Calculated properties

| crystal | symmetry | case | measured | functional | remark | result |
|---|---|---|---|---|---|---|
| antimony phosphide (SbP) | R3m | freestanding sheet, 1 layer | - | HSE06+D3(BJ) | - | calculated min. direct gap 2.742 eV |
| Ti2RuZn | P4/mmm | - | - | DFT (r2SCAN) | - | D(E) averaged from about 0.4 eV below to about 0.4 eV above E$_F$ 0.499 states/eV per atom |
| ordered Sc$_{0.25}$In$_{0.5}$Ga$_{0.25}$N | R3m | silicon substituting for indium (site 2 of 2), 1 in 8 | - | DFT (r2SCAN) | - | unit-cell parameter a 3.183 angstrom; lattice parameter c 30.90 angstrom; mean dopant–neighbour distance over the 6 closest atoms 2.031 angstrom; relative change in volume per atom -1.690 % |
| Co$_7$Pd$_4$Ni$_5$ | Pmm2 | - | - | SCAN+rVV10 | - | D(E) averaged from about 0.4 eV below to about 0.4 eV above E$_F$ 0.953 states/eV per atom; near-E$_F$ spin polarization -71.48 %; largest atomic spin magnetic moment 2.077 μ_B |
| RbO$_8$ | P4/mmm | - | - | r2SCAN+D3(BJ) | - | unit-cell parameter a 5.064 angstrom; lattice parameter c 5.408 angstrom |
| MnIrCoAl (110) | F$\bar{4}$3m | 4.1 Å film | - | DFT (PBEsol) | - | E$_{surf}$ 2.50 J m-2 |
| Mn2CrCGe | I4/mcm | (100) surface, 7.8 Å film | - | DFT (r2SCAN) | - | magnetic moment per atom 1.36 μB per atom |
| TiMo$_3$Se$_7$Te | P1 | chlorine substituting for selenium (site 3 of 7), 1 in 14 | - | r2SCAN+D3(BJ) | - | D(E) averaged from about 0.4 eV below to about 0.4 eV above E$_F$ 0.345 states/eV per atom |
| ordered SnS$_{1.5}$Se$_{0.25}$Te$_{0.25}$ | P3m1 | neutral selenium on the tin site (site 4 of 4), 36-atom cell, from the pure elements | - | PET-OMAD-S (machine-learned potential) | doubtful: it includes the strain energy of another functional's geometry | formation enthalpy 2.07 eV |
| CrSnS$_2$ | P$\bar{1}$ | nitrogen substituting for sulfur, 1 in 16 | - | DFT (PBEsol) | - | unit-cell parameter a 3.231 angstrom; lattice parameter b 3.210 angstrom; lattice parameter c 8.353 angstrom; mean dopant–neighbour distance over the 3 closest atoms 1.918 angstrom; relative change in volume per atom -6.199 % |
| CrNiRh$_2$ | P4/mmm | - | - | DFT (PBEsol) | - | D(E) averaged from about 0.4 eV below to about 0.4 eV above E$_F$ 1.219 states/eV per atom; near-E$_F$ spin polarization 42.57 %; largest atomic spin magnetic moment 1.768 μ_B |
| Hf$_5$PtZn$_4$ (101) | P4/mmm | 9.7 Å film | - | DFT (r2SCAN) | - | WF 4.18 eV |
| MgBeSi2P4 | I-4 | - | - | HSE03 | - | cell volume per atom 18.7 Å³/atom |
| orthorhombic barium orthosilicate | - | boron substituting for silicon, 1 in 4 | - | r2SCAN+D4 | - | total magnetic moment per cell 1 μ_B; largest atomic spin magnetic moment 0.508 μ_B |
| ordered ZnSe$_{0.6}$Te$_{0.4}$ (11$\bar{2}$0) | R3m | 4.1 Å film | - | vdW-DF | doubtful: it includes the strain energy of another functional's geometry | E$_{surf}$ 0.31 J m-2 |
| MnGaGe | P4/nmm | rhenium substituting for germanium, 1 in 8 | - | PET-OMat-S (machine-learned potential) | - | substitution energy 1.17 eV |
| U4Te3O4 | I4/mmm | - | - | hybrid DFT (HSE06) | - | largest atomic spin magnetic moment 2.452 μ_B |
| boron disulfide (BS$_2$) | P2$_1$/c | carbon substituting for boron (site 2 of 2), 1 in 8 | - | DFT-LDA | - | substitution energy 3.24 eV |
| Ba$_2$PdCuAl$_6$ | R$\bar{3}$m | lanthanum substituting for barium, 1 in 8 | - | WC | - | D(E) averaged from about 0.4 eV below to about 0.4 eV above E$_F$ 0.339 states/eV per atom |
| YGaAl$_6$N$_8$ | P$\bar{4}$2m | neutral interstitial copper, 32-atom cell, from the pure elements | - | hybrid DFT (HSE06) | doubtful: it includes the strain energy of another functional's geometry | formation enthalpy 5.93 eV |
| ytterbium oxyselenide (Yb$_2$O$_2$Se) | P$\bar{3}$m1 | - | volume = 16.41 Å³/atom (diffraction) | DFT (r2SCAN) | - | cell volume per atom 16.2 Å³/atom |
| ordered Mg$_{1.5}$Zn$_{1.5}$La | R3m | neutral zinc vacancy (site 1 of 3), 32-atom cell | - | PBEsol+D3(BJ) | - | D(E) averaged from about 0.4 eV below to about 0.4 eV above E$_F$ 0.497 states/eV per atom |
| YCoIn5 | P4/mmm | neutral In-on-Y antisite, 28-atom cell, from the pure elements | - | hybrid DFT (HSE06) | doubtful: it includes the strain energy of another functional's geometry | formation enthalpy 3.40 eV |
| BaSrHfZrO6 | F-43m | - | - | PET-OMat-S (machine-learned potential) | - | cell volume per atom 14.7 Å³/atom |